At the HSE12s level, ZnCd2HgS3Se (space group Pm, no. 6) shows a theoretical band gap of 1.49 eV.
At the r2SCAN level, CdZn2O3 (space group P6_3mc, no. 186) (at the lattice parameters of MgZn2O3) shows a theoretical band gap of 0.54 eV.
According to PBE0, SiGeS2Se2 (space group P1) has a theoretical band gap of 3.67 eV.
At the rMS-RPBEl level, cobalt metavanadate (space group C2/m, no. 12) shows a theoretical band gap of 1.16 eV.
According to optPBE-vdW, NbWRu6Si4 (space group I4/mmm) (at 2 GPa) has a theoretical band gap of 0.00 eV.
At the r2SCAN level, K3BrCl2F6 (space group C2/m, no. 12) shows a theoretical band gap of 3.49 eV.
According to HSE06, GaAlAs2 (space group P3m1, no. 156) (+1.5% (0001) biaxial strain, out-of-plane dimension fixed) has a theoretical band gap of 1.38 eV.
According to HSE06, calcium phosphide (space group P-3m1, no. 164) has a theoretical band gap of 1.62 eV.
At the HSE06 level, HfZn3 (space group Pm-3m, no. 221) shows a theoretical band gap of 0.00 eV.
According to HSE06, KTlI2 (space group R3m, no. 160) (at the lattice parameters of RbTlI2) has a theoretical band gap of 3.64 eV.
According to HSE06, RuLiO3 (space group Pmmm, no. 47) (at the lattice parameters of RuAgO3) has a theoretical band gap of 0.00 eV.
According to LDA, CaVO3 (space group Cmcm) has a theoretical band gap of 0.69 eV.
At the MN12-SX level, Ba2NiPdO6 (space group P3m1, no. 156) shows a theoretical band gap of 3.39 eV.
According to HSE06, zinc-blende AlP (space group F-43m) has a theoretical band gap of 2.31 eV. Experiment gives it a band gap of 2.4 eV (zincblende, indirect).
According to HSE06, HfRhCuZn (space group I-4m2) has a theoretical band gap of 0.00 eV.
At the r2SCAN+SOC level, HgAl2PbCl4 (space group C2/m, no. 12) shows a theoretical band gap of 0.00 eV.
According to PBE0, MgHg4Se2Te3 (space group R3m, no. 160) has a theoretical band gap of 0.60 eV.
According to LDA, SrRuTeO6 (space group P312, no. 149) has a theoretical band gap of 0.00 eV.
At the HSE06 level, Sb2S3 (space group Fdd2) shows a theoretical band gap of 2.29 eV. Experimentally, Sb2S3 (orthorhombic stibnite, Pnma) has a band gap of 1.7 eV (single crystal, optical absorption).
At the HSE06 level, Y4S5Te (space group C2/m) shows a theoretical band gap of 1.14 eV.
At the rev-vdW-DF2 level, Rb2Ag2ThS4 (space group C2/m, no. 12) (at the lattice parameters of K2Ag2ThS4) shows a theoretical band gap of 1.50 eV.
At the HSE06+D3 level, Bi2STeCl2 (space group P3m1, no. 156) (uniaxial strain ∥ [0001]: +2%, transverse dimensions constant) shows a theoretical band gap of 1.64 eV.
At the HSE06+D3(BJ) level, SbSeCl (space group R3m, no. 160) shows a theoretical band gap of 1.47 eV.
According to HSE06, Mg3Zn2O5 (space group R-3m, no. 166) (biaxially strained by -0.8% in the (0001) plane) has a theoretical band gap of 4.78 eV.